## PtSi3P4 [I-42m]
Meep, on r²SCAN with the gap of HSE06 results
wire-grid polarizer extinction ratio at 365 nm: 46.0 dB
365 nm transmittance as a wire-grid polarizer: 61 %

## Al3BS6 [Pc, monoclinic]
time-dependent r²SCAN results
position of the main maximum of −Im(1/ε) in TD-DFT: 19.5 eV

## AcP [Fm-3m, cubic]
r²SCAN+rVV10 results
formation energy: -1.75 eV atom⁻¹

## TlAgZn2As2S6(100) surface [I-42m, tetragonal]
r2SCAN results
surface formation energy: 0.31 J/m^2

## Ta9Ir8AuGa2Ge7 [Imm2, orthorhombic]
Boltzmann equation in r²SCAN results
κph anisotropy ratio (max/min, 300 K, r2SCAN-BTE): 1.40
smallest principal value of the lattice thermal conductivity tensor at 300 K from the Boltzmann transport equation with r²SCAN: 17.17 W m⁻¹ K⁻¹
mean relative phonon linewidth at 300 K (BTE, r2SCAN): 0.20 %
average lattice thermal conductivity at 300 K (r2SCAN): 19.5 W m⁻¹ K⁻¹

## Zn3Ti4N7 [R3, rhombohedral], double counting: following, bands: r2scan, kelvin: 600, wavelength: 5000
r²SCAN+DMFT at 600 K with no U on the anions, paramagnetic, from the conductivity under 0.5 eV results
DMFT plasma frequency from the optical conductivity below 0.5 eV: 1.83 eV

## Gd2Mo4O15 [P-1, triclinic]
r2SCAN results
formation energy: -2.58 eV atom⁻¹

## Mg3AsP [P3m1]
r²SCAN+rVV10 results
volumetric mass density: 2.95 g/cm^3
ΔE vs. competing phases: 28 meV/atom
crystal binding energy relative to isolated atoms: 3.18 eV atom⁻¹

## Ta2Ru4CdGe [I41/amd]
r²SCAN+rVV10 results
computed VBM–CBM gap: 0.00 eV

## AgHgInSe3 [C2221, orthorhombic]
r²SCAN+rVV10 results
bulk modulus B: 39 GPa

## Ga2Te(112) surface [P42/ncm, tetragonal]
r2SCAN results
surface formation energy: 0.57 J/m^2

## ScTiBe2Ge2 [P-3m1, trigonal]
r2SCAN results
V/N: 14.4 Å3/atom

## Pt2IrSe4 [R-3m, rhombohedral]
r2SCAN results
degree of current spin polarization (negative when minority-spin dominated): 0.00 %
smallest principal plasma frequency: 3.23 eV
maximum directional plasma frequency ωp,max: 5.12 eV
ρλ: 13.3 10⁻¹⁶ Ω m²
ρ0λ along the optimal transport axis: 10.8 10⁻¹⁶ Ω m²
ρ0λ along the worst transport axis: 24.8 10⁻¹⁶ Ω m²

## KUS3 [Pnma]
PBEsol+U, on the structure from r²SCAN, of the electrons alone, at long wavelengths results
n: 2.961
Δn: 0.032

## Mo2AlSi3 [P3112, trigonal]
r2SCAN results
net magnetic moment μ: 0.00 μB/atom

## Li2Y2MgZr3N7 [R3m, rhombohedral]
r2SCAN results
shear elastic modulus: 130 GPa
Young's modulus of elasticity: 313 GPa

## Mg2B [P-3m1, trigonal]
r2SCAN results
formation energy: -0.07 eV atom⁻¹

## Sr4Ag2HgCd3V6O24 [P1], (1-10) surface
r2SCAN results
remark: perhaps lowered by a distortion
surface formation energy: 0.56 J/m^2

## ZrNbN [P4/nmm, tetragonal]
r2SCAN results
bulk modulus B: 208 GPa

## Zn2Ge2AsP3(210) surface [C2, monoclinic]
r2SCAN results
surface formation energy: 0.88 J/m^2

## Ta2FeCoSnSb [R3m, rhombohedral]
r²SCAN+rVV10 results
shear elastic modulus: 99 GPa
Young's modulus of elasticity: 254 GPa

## CaPt2AuB [P4/nmm, tetragonal]
r2SCAN results
bulk modulus B: 154 GPa

## BiOF [Pnma, orthorhombic]
r2SCAN results
V/N: 16.2 Å3/atom
experimental value: BiOF (P4/nmm): volume = 14.57 Å³/atom (diffraction)

## Sc4As3Se [Cmmm]
r2SCAN results
net magnetic moment μ: 0.00 μB/atom